[PET-OMAD-S (machine-learned potential)] In2AlP2As (I-4m2): incompressibility = 66 GPa
[PET-MAD-S 1.6 (machine-learned potential)] h-ScN: incompressibility = 155 GPa [experiment: ScN (Fm-3m): bulk modulus = 221 GPa (powder, synchrotron XRD in a diamond anvil cell to 53.9 GPa)]
[PET-OMAD-S (machine-learned potential)] RuPd₃ (Pm3̄m, no. 221): incompressibility = 224 GPa
[PET-OMAD-S (machine-learned potential)] AuCd-type MoPt: incompressibility = 288 GPa